First-principles data

Hf6Zr3O in Cmc21 by r2SCAN => bulk modulus 120 GPa
Ba3Lu4O9 in R3 by r2SCAN => formation energy -3.5 eV/atom
YSi3 in I4/mmm by PBEsol => density 4.19 g/cm³, energy above competing phases 62 meV/atom, states at Fermi level 0.37 per eV per atom
IrF3 in R-3c, #167, atoms: as cut by G0W0 from r2SCAN => calculated band gap by G0W0 3.51 eV
Hf3GeO8 in I-42m, #121 by r2SCAN+rVV10, for its lowest face => surface energy 1.64 J/m²
MgHg2CdTe4 in I-42m, #121 by HSE06 => calculated band gap 1.1 eV
Nb3Te2 in I4/mmm, #139 by r2SCAN+rVV10 => shear modulus 33 GPa, Young's modulus 84 GPa
ZrPd2 in I4/mmm, #139 by r2SCAN => formation energy -0.8 eV/atom
CsZn4As3 in P4/mmm, #123 by r2SCAN => density 5.52 g/cm³, energy above competing phases -49 meV/atom, cohesive energy 2.30 eV/atom
B6As in R-3m, #166 by HSE06 => calculated least direct gap 3.55 eV [lab value: B6As (R-3m): smallest direct gap = 3.46 eV (film, room-temperature spectroscopic ellipsometry)]
CuGeAsTe in R3m, interstitial Ni by r2SCAN+rVV10 (remark: with one Cu atom pushed out of its site, with the framework broken) => binding energy of one added Ni atom -0.59 eV
AlTaO4 in C2/m, #12 by r2SCAN => hole self-trapping energy 0.717 eV, depth of the self-trapped hole's level 2.12 eV
La(HCO2)3 in R3m, #160 by HSE06 => calculated band gap 6.1 eV
Rb2Ba6Sb5HO in I4/mcm, #140 by r2SCAN => bulk modulus 26 GPa
CaNiSi2O6 in C2/c by r2SCAN => calculated band gap 3.4 eV
orthorhombic Ag2CrO4 by HSE06 => least vertical distance from the electrons' band to the next, near its edge, in HSE06, up to 5 eV 0.00 eV
Cu3In3O8 in P2_1/c, #14 by r2SCAN => calculated least direct gap 0.74 eV
Y2Zr5Ir3 in Cmc21 by r2SCAN => elongation of the equilibrium shape 1.01, flatness of the equilibrium shape 1.15, share of the equilibrium shape on its main form of face 21 %, mean surface energy of the equilibrium shape 1.588 J/m², formation energy of a 5 nm particle -0.416 eV per atom, sphericity of the equilibrium shape 0.95
Mg11Mn2O13 in Immm by HSE06 => formation energy -2.6 eV/atom
Ag2CdSnSe2S2 in C2, interstitial H by the study of a defect in HSE06 (with r2SCAN+rVV10's lattice and size correction) => formation energy of interstitial H⁺ at the valence-band top, from H2 gas, by HSE06 0.47 eV
Lu8Bi7VO32 in C2, #5 by r2SCANh => formation energy -2.3 eV/atom
Cr5Rh in P4/mmm, neutral Cr vacancy, Cr-rich by r2SCAN => formation energy 1.5 eV
Zr6ON2 in Pnnm, #58 by r2SCAN => calculated band gap 0.0 eV
Ga3AlP4 in I-42m, interstitial Be by the study of a defect (r2SCAN, against HSE06's band edges) => defect's formation energy in mid-gap, under the growth that favours it 2.41 eV, interstitial's formation energy in mid-gap, from its element 2.41 eV
Ni3ZnC in Pm-3m by r2SCAN => volume 10 Å³/atom
Ca8MgZnFe6Si16O48 in C2, #5 by r2SCAN+U => density 3.62 g/cm³, energy above competing phases 2 meV/atom
CaIrSn2 in Cmcm, #63 by r2SCAN => density 8.77 g/cm³, energy above competing phases -47 meV/atom, cohesive energy 4.56 eV/atom, states at Fermi level 0.35 per eV per atom
Pt2NiGe in Fmmm, #69 by r2SCAN => magnetic moment 0.0 μB/atom
FeAl6Si2 in P-62m by r2SCAN => energy of the cheapest swap of two unlike atoms 0.64 eV
monoclinic InGaO3 by derived from HSE06, and from the study of doping limits (r2SCAN+rVV10, against HSE06's band edges) => span between the two doping limits 4.39 eV
tetragonal PbWO4 by r2SCAN => calculated band gap 3.7 eV [lab value: band gap = 3.9 eV (scheelite)]
ZnHfN2 in Pna21 by r2SCAN => shear modulus 51 GPa, Young's modulus 137 GPa